Simulation summary

orthorhombic TaW (Cmmm), uniaxial ε_[100] = +3%, ε_⊥ = 0 / GGA-PBEsol / lowest optical phonon at the zone centre (negative if imaginary) 136.8 cm⁻¹
cubic ScB12 / PET-MAD-S 1.6 (machine-learned potential) / volume 7.8 Å³/atom; vs measured: volume = 7.80 Å³/atom (diffraction)
rhombohedral TaMo (R-3m) / GGA-PBEsol / formation energy 0.25 eV/atom
trigonal Ga2AlN3 (P-3m1), at 8 GPa / r2SCAN+rVV10 / volume 8.7 Å³/atom